WBaNF₅ in Pna2₁ was studied in HSE06 hybrid DFT, where its atomic volume equals 17.5 Å^3/atom.
Within r2SCAN meta-GGA, ordered Al₂CSe₀.₅S₀.₅ in I-4 is found to have an atomic volume of 15.8 Å^3/atom.
Ga₂Ir₆CoMn₂Ge in Immm was studied in r2SCAN meta-GGA, where its atomic volume equals 13.7 Å^3/atom.
scandium oxide in C2/m was studied in r2SCAN meta-GGA, where its atomic volume equals 12.0 Å^3/atom. In the lab, Sc2O3 (Ia-3) shows a volume of 11.92 Å³/atom (diffraction).
Within r2SCAN meta-GGA, niobium oxynitride in Pca2₁ is found to have an atomic volume of 10.5 Å^3/atom. In experiments on NbON (P21/c), the volume is 10.65 Å³/atom (diffraction).
rhombohedral tricalcium silicate was studied in PBE0, where its atomic volume equals 13.7 Å^3/atom. Experimentally, it has a volume of 13.10 Å³/atom (diffraction).
Within r2SCAN+rVV10, TaK₃SeS₃ in R3m is found to have an atomic volume of 28.8 Å^3/atom.
SnPt₂O₆ in P-31m was studied in r2SCAN meta-GGA, where its atomic volume equals 11.2 Å^3/atom.